First-principles data

monoclinic W2MoS5Se in Cm, sheet, 2-layer | DFT-PBE (remark: doubtful) | electron affinity (EA) 4.18 eV
rhombohedral GeBiInTe4 in R3m, sheet, thickness 1 layer | optB88-vdW (remark: doubtful) | electron affinity (EA) 5.43 eV
rhombohedral cadmium zinc telluride CdZnTe2 in R3m, (11-20) slab, 8.9 Å thick | DFT (LDA) | electron affinity (EA) 3.89 eV
monoclinic zirconium titanium oxide ZrTiO4 in C2/m, (100) slab, 12.2 Å thick | DFT-PBEsol | electron affinity (EA) 3.82 eV
rhombohedral Sn2GeSi in R3m, (11-20) slab, slab thickness 8.6 Å, H-passivated | DFT-PBEsol | electron affinity (EA) 3.61 eV
Bi2Te3 in R-3m, sheet, 2 layers | vdW-DF-cx | electron affinity (EA) 4.36 eV [experiment: Bi2Te3 (R-3m): electron affinity = 5.2 eV]
monoclinic SnSiO4 in P2_1, (100) slab, 9.3 Å thick | DFT-PBE | electron affinity (EA) 5.64 eV
rhombohedral SnBiSbSe4 in R3m, sheet, 2-layer | r2SCAN+rVV10 (remark: doubtful) | electron affinity (EA) 4.98 eV
orthorhombic GeSiO4 in C222_1, (110) slab, 15.2 Å thick | HSE06@PBE | electron affinity (EA) 3.62 eV
C, Si at a substitutional site in a sheet, dopant: Si, 3.12% | DFT-PBE (remark: doubtful) | electron affinity (EA) 4.32 eV
monoclinic CsVAs2Te7 in C2, (100) slab, 5.3 Å thick | AM05 | electron affinity (EA) 4.31 eV
MgCdZn2O4 in P3m1, (11-20) surface, 6.7 Å film | HSE06@PBE | electron affinity (EA) 4.31 eV
trigonal Ge2Bi2Se5 in P-3m1, sheet, 2-layer | PBE0@PBE | electron affinity (EA) 4.48 eV
rhombohedral Al4PAs2Sb in R3m, (11-20) slab, 4.1 Å thick | revTPSS | electron affinity (EA) 3.68 eV
orthorhombic Ti2SeS in Imm2, (100) slab, 6.6 Å thick | rVV10 | electron affinity (EA) 4.01 eV
monoclinic magnesium zinc sulfide MgZn2S3 in Cm, (010) slab, 5.7 Å thick | SCAN | electron affinity (EA) 2.89 eV
trigonal Ge3SSeTe in P3m1, (11-20) slab, 5.9 Å thick | PBE0@PBE | electron affinity (EA) 3.72 eV
platinum sulfide PtS2, neutral S-on-Pt antisite defect in a sheet, 36 atoms/cell | LAK | electron affinity (EA) 4.72 eV
Cr3AlO4Cl4, sheet | DFT-r2SCAN (remark: doubtful) | electron affinity (EA) 4.63 eV
rhombohedral magnesium lead oxide MgPbO3 in R3c, (11-20) slab, 10.8 Å thick | rev-vdW-DF2 | electron affinity (EA) 6.32 eV
zinc-blende GaBi, (110) slab, 4.6 Å thick | DFT-PBE | electron affinity (EA) 3.79 eV
ferroelectric NaNO2, (010) slab, 8.1 Å thick | PBEsol+D3(BJ) | electron affinity (EA) 4.44 eV
rhombohedral magnesium cadmium telluride MgCdTe2 in R3m, (11-20) slab, 13.9 Å thick | r2SCAN+rVV10 | electron affinity (EA) 3.74 eV
zinc-blende SiGe in F-43m, (110) surface, 11.7 Å film, hydrogen-capped | DFT-PBE | electron affinity (EA) 3.49 eV
2H-MoTe2 in P63/mmc, sheet, 1 layer | vdW-DF-cx | electron affinity (EA) 3.78 eV [experiment: MoTe2 (P63/mmc): electron affinity = 4.14 eV (film, 5.6 nm, UPS valence edge combined with the Tauc gap)]
rock-salt PbTe, (001) slab, 6.4 Å thick | HSE06@PBE | electron affinity (EA) 3.09 eV [experiment: PbTe (Fm-3m): electron affinity = 4.6 eV]
BiSbSeTe2, neutral Sb vacancy in a sheet, 35 atoms/cell | DFT-HSE06 (remark: doubtful) | electron affinity (EA) 5.66 eV
tetragonal indium aluminum phosphide InAlP2 in P-4m2, (100) slab, 6.0 Å thick | optB86b-vdW | electron affinity (EA) 4.95 eV
Sb3In2GaSe6Te3, sheet | DFT-PBEsol (remark: doubtful) | electron affinity (EA) 4.20 eV
Sn2Ge2TeSe3, sheet | DFT-PBE (remark: doubtful) | electron affinity (EA) 3.78 eV
rhombohedral cadmium manganese selenide CdMnSe2 in R3m, (11-20) slab, 4.3 Å thick | DFT-PBE | electron affinity (EA) 4.18 eV
rhombohedral CdZnSSe in R3m, (11-20) slab, 6.1 Å thick | DFT-PBE | electron affinity (EA) 4.02 eV